Computed values

WC predicts that ZrTa3V8 (P3m1, No. 156) has a density of states within about 0.4 eV of the Fermi level of 1.181 states/eV per atom.
AM05 predicts that a (001)-oriented surface of NiV2S4 (C2/m, No. 12) (5.2-Å-thick slab) (remark: doubtful: it includes the strain energy of another functional's geometry) has a surface energy of 1.57 J/m².
DFT-r2SCAN predicts that Hf2Zr3Rh3 (Immm, No. 71) (remark: doubtful: it includes the strain energy of another functional's geometry) has an energy of formation of -0.61 eV per atom.
HISS gives a (11-20)-oriented surface of TlGeSbBr6 (P312, No. 149) (7.1-Å-thick slab) an ionization potential of 6.94 eV.
DFT-HSE06 predicts that the (001) surface of LaZnGa3 (P21/m) (11.4 Å film) has a theoretical band gap of 0.00 eV.
SevenNet-l3i5 (machine-learned potential) gives a Hf(In) center (site 2 of 5) in In5Al2PAs6 (Imm2, No. 44) (1-in-10 replacement) a substitution energy of -0.32 eV.
r2SCAN+SOC predicts that a P(S) center in Nb5S4 (I4/m, No. 87) (1-in-12 replacement) (remark: doubtful: it includes the strain energy of another functional's geometry) has a substitution energy of 0.16 eV.
MACE-MPA-0 (machine-learned potential) predicts that CsRbPuO2Br4 (Cm) has a shear modulus (Hill average) of 5.24 GPa, a Young's modulus (Hill average) of 13.78 GPa, a highest zone-centre vibration of the computed cell of 1007 cm⁻¹, a Poisson's ratio (Hill average) of 0.314, a longitudinal speed of sound in a polycrystal of 2.173 km/s and a transverse speed of sound in a polycrystal of 1.132 km/s.
DFT (LDA) predicts that a 2D sheet of ZrSnS4 (Cm, No. 8) (2 ML) has an ionization potential of 6.71 eV.
DFT-HSE06 predicts that an Au(Pt) center (next to 3 Ca, 4 Pt, 3 Sn and 1 Y) in CaYPt4Sn2 (P-6m2, No. 187) (1-in-16 replacement) has a density of states within about 0.4 eV of the Fermi level of 0.384 states/eV per atom.
DFT-r2SCAN predicts that ordered Sn0.25Ge0.625Si0.125 (P1, No. 1) has a density of states within about 0.4 eV of the Fermi level of 0.052 states/eV per atom.
v2-sregTM gives Mn substituting for Fe in FeB (Cmcm) (1 in 12) a density of states within about 0.4 eV of the Fermi level of 0.625 states/eV per atom, a spin polarisation near the Fermi level of -39.46 %, a net spin moment of the cell of 16.42 μB and a largest spin moment on one atom of 1.914 μB.
r2SCAN+D4 gives a neutral H(i) center in ordered Cd0.2Zn0.8S0.2Se0.8 (I-4m2, No. 119) (calculated in a cell of 30 atoms) a theoretical widest gap near the Fermi level of 1.314 eV and a theoretical gap between filled and empty levels of 0.000 eV.
TM gives a neutral Va(Zr) center in BaZrP2 (R-3m, No. 166) (calculated in a cell of 28 atoms) (remark: doubtful: the average over energy may be far from the value at the Fermi level itself, and can even change the other way) a density of states within about 0.4 eV of the Fermi level of 0.507 states/eV per atom.
DFT-PBEsol gives an Ag(Mn) center in MnZn2WO6 (R3, No. 146) (1-in-4 replacement) (remark: not the ground state) a net spin moment of the cell of 14 μB and a largest spin moment on one atom of 3.796 μB.
DFT-r2SCAN gives a S(O) center in Y2AuP2O (C2/m, No. 12) (1-in-6 replacement) a density of states within about 0.4 eV of the Fermi level of 0.080 states/eV per atom.
DFT-r2SCAN gives a neutral B-on-Ga antisite (site 1 of 3) in GaBAs2 (P3m1) (48-atom cell) a mean outward shift of the defect site's first shell of neighbours of -0.223 Å and a largest shift of a host atom of 0.251 Å.
WC gives a (010)-oriented surface of Rb2MgZn2Se4 (C2/m, No. 12) (8.0-Å-thick slab) a theoretical smallest direct gap of 1.331 eV.
DFT-HSE06 predicts that Zr3Pt3ZnAl2 (Amm2, No. 38) (remark: doubtful: it includes the strain energy of another functional's geometry) has an energy of formation of -1.13 eV per atom.
DFT-r2SCAN gives a (010)-oriented surface of Ta4NbGe3 (I4/mcm, No. 140) (10.1-Å-thick slab) a density of states within about 0.2 eV of the Fermi level of 0.719 states/eV per atom.
DFT-r2SCAN predicts that a N(O) center (3-fold site) in GdNbO4 (C2/c, No. 15) (1-in-16 replacement) (remark: doubtful: it includes the strain energy of another functional's geometry) has a substitution energy of 5.36 eV.
MACE-MPA-0 (machine-learned potential) predicts that L12 Fe3Pt has a volume of 13.1 Å³ per atom. Measurements on it find a volume of 12.97 Å³/atom (diffraction).
DFT-r2SCAN gives the (11-20) surface of Ir2CoAl (P3m1) (4.1 Å film) (remark: doubtful) a work function of 4.51 eV.
revTPSS predicts that ordered Sn0.5Ge0.5O (Pc, No. 7) (remark: doubtful: it includes the strain energy of another functional's geometry) has an energy of mixing from GeO and SnO in the Pca21 structure of -8.028 meV/atom.